DFT results

ZrPtGe (space group F-43m); r²SCAN; lattice constant a 6.170 Å; density 10.15 g/cm³; mean distance to the nearest neighbour 2.672 Å; shortest distance from Zr to its first shell of neighbours 2.672 Å; longest distance from Zr to its first shell of neighbours 2.672 Å
Pd5Zn (space group Cmmm); MS-PBEl; density of states within about 0.2 eV of the Fermi level 1.005 states/eV per atom
Cs2SeI4 (space group I4/mmm); r2SCAN+D4 (remark: without LO-TO splitting); highest zone-center phonon 138 cm-1
CuCN (space group P6mm); evGW0@r2SCAN; calculated smallest direct gap 2.358 eV
AgZn2Ga (space group R3m), under +1.12% shear between [1-100] and [11-20]; HSE06; calculated band gap 0.00 eV
Mn6N (space group P-31m); MACE-MPA-0 (machine-learned potential); formation energy -0.17 eV/atom
Ti2NbIn (space group P4/mmm); HSE06; density of states within about 0.2 eV of the Fermi level 0.674 states/eV per atom; mean Fermi velocity 4.290 10⁵ m/s
GaAl2BAs4 (space group P3m1); B3PW91; calculated band gap 1.15 eV
Sc2NiAl (space group P4/mmm); PBEsol; elastic constant C13 82.29 GPa; elastic constant C33 102.6 GPa; elastic constant C44 63.46 GPa; Poisson's ratio (Hill average) 0.303; longitudinal speed of sound in a polycrystal 5.975 km/s; transverse speed of sound in a polycrystal 3.178 km/s
KHI2 (space group C2/c); PBEsol; lowest optical phonon at the zone centre (negative if imaginary) 14.45 cm⁻¹; mean electronic relative permittivity 3.301; long-wavelength refractive index (mean over directions) 1.817
VMn2Ga (space group I4/mmm); r²SCAN (remark: doubtful); calculated band gap 0.00 eV
Lu2PdAg (space group P4/mmm); MACE-MPA-0 (machine-learned potential); volume 21.6 Å³/atom
SnPtS4 (space group P-3m1), +4.5% uniaxial strain along [1-100]; HSE06+D3(BJ); calculated band gap 1.20 eV
SrCu2SiS4 (space group I-42m), under biaxial strain of +2.4% in the (001) plane; r²SCAN (remark: without LO-TO splitting); highest zone-center phonon 512 cm-1
CuAlGaS3Br (space group Cm); PBEsol (remark: doubtful); hole mass (harmonic mean over directions) 0.934 m_e
KCN (space group Pmmn); LDA; formation energy -0.26 eV/atom [expt.: KCN (Fm-3m): formation enthalpy = -113 kJ/mol (298 K)]
InGa2AlAs4 (space group R3m); PBEsol; formation energy -0.29 eV/atom
t-ZrO2, +1% strain applied along the [100] axis; PBEsol (remark: without LO-TO splitting); highest zone-center phonon 640 cm-1 [expt.: unstrained ZrO2 (tetragonal, P42/nmc): highest zone-centre phonon = 648 cm⁻¹ (powder, Raman spectroscopy)]
Al2BAs3 (space group I-4m2), under biaxial strain of +0.75% in the (001) plane; SCAN+rVV10; volume 19.7 Å³/atom
BaSrFeTaO6 (space group F-43m); HSE06 (remark: not the ground state); density 7.171 g/cm³; mean distance to the nearest neighbour 2.158 Å; lattice constant a 8.024 Å; mean distance from Ba to its 12 nearest neighbours 2.837 Å; mean distance from Sr to its 12 nearest neighbours 2.837 Å
CdZn7Se2Te6 (space group Pmm2), under biaxial strain of -0.8% in the (010) plane; r²SCAN; calculated smallest direct gap 1.432 eV
SrMgTe2 (space group R-3m); HSE06; formation energy -1.42 eV/atom
Au2AgSn3In2 (space group P-4m2); optB88-vdW (remark: doubtful: it includes the strain energy of another functional's geometry); formation energy 0.03 eV/atom
NbC (space group Cmcm); HSEsol; density of states within about 0.2 eV of the Fermi level 0.244 states/eV per atom; mean Fermi velocity 7.509 10⁵ m/s